Simulation summary

fluorite-type LuH2, nonmagnetic calculation | DFT (r2SCAN) | calculated band gap: 0.0 eV; vs expt.: LuH2 (cubic fluorite, Fm-3m): band gap = 0 eV (metallic, no gap)
K2BaSnTe4 (I-42m), face: (0 0 1) | r2SCAN+rVV10 | area fraction of {001} facets in the Wulff shape: 3 %
KNO2 (P2_1/c) | DFT (r2SCAN) | STH binding energy: 1.47 eV | self-trapped hole (STH) level above Ev: 3.04 eV
Cs2ThI6 (Fm-3m) | hybrid DFT (HSE06) | calculated band gap: 3.8 eV
Zn2GaSe3Br (P1) | DFT (LDA) | E_form: -0.7 eV per atom
KCoO2 (I-42d), neutral O vacancy, O-rich | r2SCAN+U | E_f: 2.5 eV
Er2Co2Tl (Cmmm) | DFT (r2SCAN) | theoretical density: 10.68 g/cm³ | energy above the lowest-energy combination of other phases: -26 meV/atom | D(EF): 0.54 per eV per atom
Ca2CdBr6 (R-3) | rev-vdW-DF2 | theoretical density: 3.98 g/cm³ | energy above the lowest-energy combination of other phases: 10 meV/atom
CaLaSi2 (Amm2) | DFT (r2SCAN) | E_form: -0.7 eV per atom
BaSi4O9 (P-6c2) | DFT (r2SCAN) | E_form: -3.1 eV per atom
4H-SiC co-doped with Al (10^17.6 cm⁻³) and Ge (10^19.8 cm⁻³) and grown at 1400 °C with an anion share of 1 | r2SCAN | log10 of the hole concentration in cm⁻³: 17.16 | dopant chemical potential relative to saturation: -0.155 eV
ZrSn3O8 (P2) | DFT (r2SCAN) | hydrogenic donor binding energy: 26.85 meV | donor Bohr radius: 18.4 Å | ε_static (point-charge screening): 14.4